DFT results

crystal; space group; system; functional; remark; result; observed
hexagonal LaHBrI; P6₃mc, no. 186; -; r²SCAN+rVV10; -; enthalpy of formation -1.85 eV atom⁻¹; -
tetragonal In₂GaAsP₂; I-4m2, no. 119; -; DFT-HSE06; -; "unit-cell edge length a 4.106 Å; lattice parameter c 17.58 Å; density 4.889 g/cm^3; nearest-neighbor distance averaged over all atoms 2.494 Å; average distance d_avg from In to the 4 nearest atoms 2.576 Å"; -
cubic K₂SiCl₆; Fm-3m, no. 225; -; N12; without LO-TO splitting; highest phonon wavenumber at q = 0 (without LO–TO splitting) 422 cm⁻¹; -
tetragonal ScAg₂GaS₄; I-4, no. 82; -; MS-B86bl; -; CBM effective mass 1.00 m0; -
SrCaNBr; P2/m; -; DFT (LDA); -; static dielectric constant ε_0 16.6; -
rhombohedral Ba₂Mg₃Ge; R-3m, no. 166; -; HISS; -; computed bandgap energy 0.00 eV; -
Rb2O; P42/mnm; -; DFT (LDA); -; enthalpy of formation -1.24 eV atom⁻¹; Rb2O (cubic, Fm-3m): formation enthalpy -337 kJ/mol (298 K)
trigonal ordered Si₀.₄₃₇₅Ge₀.₅₆₂₅; P3m1, no. 156; -; DFT-HSE06; -; cell volume per atom 21.6 Å3/atom; -
rhombohedral Cu₂YBiO₆; R3, no. 146; -; DFT-PBEsol; -; cell volume per atom 11.1 Å3/atom; -
tetragonal CaHfGa; P4/nmm, no. 129; -; vdW-DF3-opt2; -; mean density of states in a window of roughly ±0.2 eV centred on E_F 0.771 states/eV per atom; -
hexagonal Hf₄GeC₂P; P-6m2, no. 187; -; r²SCAN-L; -; enthalpy of formation -1.04 eV atom⁻¹; -
TiCo2Al2; I4/mmm; at 2 GPa; optB86b-vdW; -; magnetization M 0.50 μ_B/atom; -
Cd3HgZn2Te6; Cm; +1% biaxial strain in the (100) plane; DFT-HSE06; -; "longest Cd–neighbour distance in the first coordination sphere 2.851 Å; strain along the (100) plane normal -1.219 %"; -
MgCdInBi; Pmmm; -; optB88-vdW; -; mean density of states in a window of roughly ±0.4 eV centred on E_F 0.407 states/eV per atom; -
orthorhombic Ba₂Sb₂O₇; Imma, no. 74; fixed Sr₂Sb₂O₇ cell; DFT-r2SCAN; without LO-TO splitting; highest phonon wavenumber at q = 0 (without LO–TO splitting) 826 cm⁻¹; -
Mg3Cu3S4Te2; P3m1; -; DFT-r2SCAN; -; cell volume per atom 22.5 Å3/atom; -
monoclinic InSbS₃; C2/m, no. 12; -; r²SCAN+D3(BJ); -; "shortest center-to-vertex distance in the In coordination polyhedron 2.539 Å; longest In–neighbour distance in the first coordination sphere 2.632 Å"; -
monoclinic SrAlSiO₄F; C2/c, no. 15; -; DFT-HSE06; -; computed bandgap energy 6.97 eV; -
tetragonal LaHf₂Zn; P4/mmm, no. 123; -; r²SCAN+D3(BJ)-ATM; -; cell volume per atom 22.3 Å3/atom; -
trigonal ordered NbS₀.₇₅Se₁.₂₅; P3m1, no. 156; -; HSE06+D3(BJ); -; "mean density of states in a window of roughly ±0.4 eV centred on E_F 0.604 states/eV per atom; Voigt–Reuss–Hill shear modulus 26.78 GPa; E_Hill 70.01 GPa; elastic tensor component C11 184.7 GPa; elastic tensor component C12 61.25 GPa; elastic tensor component C13 13.20 GPa"; -
monoclinic Ca₂Mg₄TeS₅; C2/m, no. 12; -; DFT-PBEsol; -; cell volume per atom 20.4 Å3/atom; -
orthorhombic CSi₉; Imm2, no. 44; -; DFT-PBEsol; -; B_0 104 GPa; -
orthorhombic SiH₃Br; Cmc2₁, no. 36; at a pressure of 1 GPa; rVV10; -; computed bandgap energy 4.35 eV; -
Pt2Mo-type VNi₂; Immm, no. 71; +1.6% isotropic strain within the (010) plane; MEAM (force field); doubtful: it relaxed to a cell whose proportions differ from the given one's by over 8%; cell volume per atom 12.5 Å3/atom; unstrained VNi2 (Immm): volume 11.57 Å³/atom (diffraction)